DFT results

Li2SnF6 (lithium hexafluorostannate) in P-31m (+0.5% uniaxial strain parallel to [11-20]) was studied in HSE06, where its theoretical smallest direct gap equals 7.359 eV.
Within LDA, TiSiO4 (titanium orthosilicate) in Cmmm is found to have a theoretical smallest direct gap of 1.005 eV.
Within PBEsol, Al3PSb2 in I-4m2 is found to have a theoretical smallest direct gap of 0.770 eV.
ZnSiN2 (zinc silicon nitride) in P3m1 (-0.75% isotropic strain within the (0001) plane) was studied in HSE06@PBE, where its theoretical smallest direct gap equals 2.296 eV.
Within PBE, LuBiAl2O6 in P4/mmm (cell parameters taken from LuYAl2O6) is found to have a theoretical smallest direct gap of 3.182 eV.
InGa2N3 in P63mc (-1.5% isotropic strain within the (0001) plane) was studied in HSE06@PBE, where its theoretical smallest direct gap equals 1.495 eV.
Within PBEsol, ZrTi3O8 in C222 (+1.2% isotropic strain within the (100) plane) is found to have a theoretical smallest direct gap of 2.271 eV.
Within PBE0@PBE, a 2D sheet of Ga2SeS is found to have a theoretical smallest direct gap of 4.249 eV.
wurtzite ZnO in P63mc was studied in GW (G0W0@PBE), where its theoretical smallest direct gap equals 1.889 eV. In the lab, it shows a band gap of 3.37 eV (wurtzite).
Within HSE06@PBE, a 2D sheet of In6TeS5 (uniaxial strain εxx = +1.5%, x ∥ shortest lattice vector) is found to have a theoretical smallest direct gap of 2.689 eV.
HfZr4O10 in R-3m (at 5 GPa) was studied in PBEsol, where its theoretical smallest direct gap equals 3.773 eV.
Within HSE06@PBE, α-gallia in R-3c is found to have a theoretical smallest direct gap of 4.148 eV. When Ga2O3 (R-3c) is measured, the smallest direct gap is 5.3 eV (α (corundum)).
Within HSE03, NaGe3P3 in Pmc21 (-2% isotropic strain within the (001) plane) is found to have a theoretical smallest direct gap of 2.085 eV.
Within HSEsol, a 2D sheet of HSnPO3 is found to have a theoretical smallest direct gap of 5.197 eV.
Hg2TeO3 (mercurous tellurite) in Pma2 was studied in HSE06@PBE (remark: doubtful: the step to a band edge, which was taken from another method's bands, may not hold here), where its theoretical smallest direct gap equals 2.990 eV.
Within PW91, LiNbCl6 in R-3 is found to have a theoretical smallest direct gap of 2.329 eV.
ZrO2 in P42/nmc (+1.5% shear strain between [001] and [100]) was studied in r2SCAN, where its theoretical smallest direct gap equals 4.652 eV. When ZrO2 (tetragonal, P42/nmc) is measured, the smallest direct gap is 5.87 eV (film, nanostructure, 5 nm layers in Al2O3 nanolaminate, Al2O3 absorption subtracted, optical transmission and reflection).
Within PBEsol, SnSiO4 in P-3m1 is found to have a theoretical smallest direct gap of 1.636 eV.
alpha-beryllium dichloride in Ibam (uniaxial strain ∥ [001]: +4.5%, transverse dimensions constant) was studied in rev-vdW-DF2, where its theoretical smallest direct gap equals 6.369 eV.
SnGeTe2 in Cm was studied in GW (G0W0@LDA) (remark: doubtful: the step to a band edge, which was taken from another method's bands, may not hold here), where its theoretical smallest direct gap equals 0.346 eV.
Within HSE06@PBE, Cd2Zn2S3Se in Pm is found to have a theoretical smallest direct gap of 1.757 eV.
cubic potassium tantalum oxide was studied in PW91, where its theoretical smallest direct gap equals 2.771 eV. Measurements on it find a smallest direct gap of 4.35 eV (single crystal, spectroscopic ellipsometry).
Within HSE06, K2SnCl6 (potassium chlorostannate) in Fm-3m (+1.2% uniaxial strain parallel to [110]) is found to have a theoretical smallest direct gap of 3.622 eV.
Within HSE06@PBE, Ga2Al2SiO8 in C2/m is found to have a theoretical smallest direct gap of 5.582 eV.
Within WC, Tl2MoO6 in P-31m is found to have a theoretical smallest direct gap of 1.159 eV.
B6P in R-3m (-1% biaxial strain in the (10-10) plane) was studied in revPBE, where its theoretical smallest direct gap equals 2.464 eV.
Within PBE0@PBE, a 2D sheet of GeS (germanium(II) sulfide) is found to have a theoretical smallest direct gap of 3.317 eV.
2H-gallium monophosphide was studied in PBEsol, where its theoretical smallest direct gap equals 1.289 eV. As measured, GaP (P63mc) has a band gap of 2.19 eV (nanostructure, film, 10 K, photoluminescence excitation).
Within GLLB-SC, 1T-HfSe2 in P-3m1 (+1.6% biaxial strain in the (0001) plane, other dimensions held) is found to have a theoretical smallest direct gap of 2.041 eV. When unstrained HfSe2 (1T, P-3m1) is measured, the smallest direct gap is 2.02 eV (reflectivity).
Within HSE06@PBE, In3GaAl2N6 in P3m1 (+1.6% uniaxial strain parallel to [11-20]) is found to have a theoretical smallest direct gap of 1.277 eV.
GeSiC2 in P-4m2 (-1.5% isotropic strain within the (001) plane) was studied in GW (G0W0@LDA), where its theoretical smallest direct gap equals 2.761 eV.
Within PBE+D3(BJ), Ba3AlAs3 in Cmce is found to have a theoretical smallest direct gap of 0.717 eV.